DFT results

When Cd3N2 (space group P-3m1, trigonal) is calculated with PBEsol, the cell volume per atom is 14.8 Å3/atom.
We ran PET-OMAD-S (machine-learned potential) on Sc2SbTe (space group Pmmn, orthorhombic) and found that its cell volume per atom is 25.0 Å3/atom.
When K2MnBr4 (space group I4/mmm) is calculated with PBEsol (remark: not the ground state), the cell volume per atom is 31.8 Å3/atom.
When Al5N3PAs (space group R3m, rhombohedral) is calculated with PBEsol, the cell volume per atom is 14.0 Å3/atom.
We ran CHGNet 0.3.0 (machine-learned potential) on L12 TiCo3 (space group Pm-3m, cubic) and found that its cell volume per atom is 11.6 Å3/atom. As measured, it has a volume of 11.38 Å³/atom (diffraction).
We ran MACE-MPA-0 (machine-learned potential) on Rb2RuI6 (space group Fm-3m) and found that its cell volume per atom is 42.0 Å3/atom.
We ran HISS on K2I3BrF2 (space group I4mm, tetragonal) and found that its cell volume per atom is 32.4 Å3/atom.
We ran r2SCAN on Ca3Cu2O4Cl2 (space group I4/mmm, tetragonal) (under biaxial strain of -1% in the (100) plane) and found that its cell volume per atom is 14.2 Å3/atom.
We ran r2SCAN on VHfTaO6 (space group P42nm, tetragonal) and found that its cell volume per atom is 11.6 Å3/atom.
We ran PBEsol+D3(BJ) on SnCdZnSe3 (space group Imm2, orthorhombic) and found that its cell volume per atom is 27.8 Å3/atom.
We ran SCAN+rVV10 on CaLiP (space group P63/mmc, hexagonal) and found that its cell volume per atom is 19.0 Å3/atom.
When Hf2Ir2Co2InPb (space group P-4m2) is calculated with PET-OMat-S (machine-learned potential), the cell volume per atom is 16.9 Å3/atom.
When Ti2CGe MAX phase (space group P63/mmc, hexagonal) is calculated with r2SCAN, the cell volume per atom is 13.3 Å3/atom.
When GaAl4N2As3 (space group I-4m2, tetragonal) is calculated with r2SCAN+D3(BJ), the cell volume per atom is 17.0 Å3/atom.
We ran PET-OMat-S (machine-learned potential) on Mg2Sn2S3Se (space group R-3m, rhombohedral) and found that its cell volume per atom is 22.0 Å3/atom.
When Mn8Sn (space group I4/mmm, tetragonal) is calculated with PBEsol, the cell volume per atom is 11.4 Å3/atom.